Calculated properties

1. Ru2CoAl3 in P4/mmm: PET-OMat-S (machine-learned potential) lowest optical phonon at the zone centre (negative if imaginary) 127.4 cm⁻¹
2. C2ZnN2 in I-42d: optB88-vdW calculated smallest direct gap 5.686 eV
3. CsSiH in P2_1/m: PET-MAD-S 1.6 (machine-learned potential) volume 27.1 Å³/atom
4. LiAgAl2Se4 in I-42m: BLYP elastic constant C33 57.53 GPa, elastic constant C44 21.53 GPa, Poisson's ratio (Hill average) 0.299, longitudinal speed of sound in a polycrystal 4.133 km/s, transverse speed of sound in a polycrystal 2.213 km/s, elastic Debye temperature 248.6 K
5. TiMo3 in Fm-3m, at a pressure of 5 GPa: r2SCAN volume 15.2 Å³/atom
6. C46H26Br6N8O12 in P-1, at 3 GPa: rVV10 volume 9.9 Å³/atom
7. CdSiAs2 in Ama2: WC volume 24.1 Å³/atom
8. SrCuGe in P6_3/mmc: PBEsol lattice constant a 4.139 Å, lattice constant c 9.205 Å, density 5.443 g/cm³, mean distance to the nearest neighbour 2.699 Å
9. HfZr3Co4Pt4In4 in P-43m: PBEsol+SOC magnetic moment 0.34 μB/atom
10. Ir4SiGe in Pmn2_1, constrained to the Co4SiGe lattice: LDA density of states within about 0.4 eV of the Fermi level 0.365 states/eV per atom
11. RbBrI6 in R-3m, on the lattice of KBrI6: r2SCAN electron effective mass 0.23 m_e
12. Pt in R-3m, (0001) plane strained biaxially by +1%: r2SCAN lattice constant a 2.775 Å, lattice constant c 20.89 Å, density 20.92 g/cm³, mean distance to the nearest neighbour 2.775 Å, shortest distance from Pt to its first shell of neighbours 2.775 Å, longest distance from Pt to its first shell of neighbours 2.838 Å [lab value: unstrained Pt (native platinum, Fm-3m): density 21.45 g/cm³]
13. Ta5WMo4 in P4/mmm: GAM formation energy -0.15 eV/atom
14. GdBi2O4Cl in P4/mmm: LDA (VWN) magnetic moment 0.88 μB/atom
15. AgCo2Cu2Al5 in C2/m: MACE-MPA-0 (machine-learned potential) (remark: without LO-TO splitting) highest zone-center phonon 346 cm-1
16. SnSi4C5 in Cm: GFN1-xTB (tight binding) volume 11.6 Å³/atom
17. Mn8Ru3Pd in P4/mmm: PET-OMat-S (machine-learned potential) elastic constant C11 243.6 GPa, elastic constant C12 320.4 GPa, elastic constant C13 248.2 GPa, elastic constant C33 318.1 GPa, elastic constant C44 107.0 GPa
18. TiPdNiAl in P-6m2, (10-10) plane strained biaxially by -1%: PBEsol volume 14.1 Å³/atom
19. Cs3RhF6 in C2/m, uniaxial [010] strain of -2%: PBEsol (remark: doubtful) electron effective mass 2.25 m_e
20. Rh4NiCu in P3m1, uniaxial [0001] strain of -2.4%: PET-OMat-S (machine-learned potential) energy relative to the unstrained cell 6.580 meV/atom, uniaxial stress, positive in tension -6.552 GPa
21. Na2InBiCl6 in R3: LDA volume 25.9 Å³/atom
22. NiSi in P4/mmm: CHGNet 0.3.0 (machine-learned potential) bulk modulus 173 GPa [lab value: NiSi (Pnma): bulk modulus 165 GPa (powder, 300 K, synchrotron X-ray diffraction in a diamond anvil cell)]
23. Y2Pd12BiSb in I4/mmm: r2SCAN calculated band gap 0.00 eV
24. MgTi2Pt9 in P4/mmm: EAM (force field) shear modulus (Hill average) 46.08 GPa, Young's modulus (Hill average) 128.8 GPa, elastic constant C11 251.6 GPa, elastic constant C12 192.6 GPa, elastic constant C13 189.5 GPa, elastic constant C33 248.2 GPa
25. CeCoNiAs2 in P4/nmm: r2SCAN+SOC density of states within about 0.2 eV of the Fermi level 0.745 states/eV per atom
26. Sn5Pb4Si in Cm: PBEsol formation energy 0.21 eV/atom
27. Sn4SiCGe4 in P1, (001) plane strained biaxially by +0.5%: optPBE-vdW volume 25.2 Å³/atom
28. PdPb4 in Ccce: PBEsol (remark: doubtful) density of states within about 0.2 eV of the Fermi level 0.393 states/eV per atom
29. Sr4Cr2C in I4_1/amd: PBEsol (remark: not the ground state) formation energy 0.81 eV/atom
30. Hg3ZnSTe3 in R3m, [11-20]–[0001] shear strain: +1.8%: HSE06 mean distance to the nearest neighbour 2.593 Å, shortest distance from Hg to its first shell of neighbours 2.634 Å, longest distance from Hg to its first shell of neighbours 2.888 Å
31. CoCuAl2 in P4/mmm, on the lattice of RuCuAl2: r2SCAN magnetic moment 0.22 μB/atom
32. Ni2Cu4Al9 in P-3m1, at a pressure of 15 GPa: WC calculated band gap 0.00 eV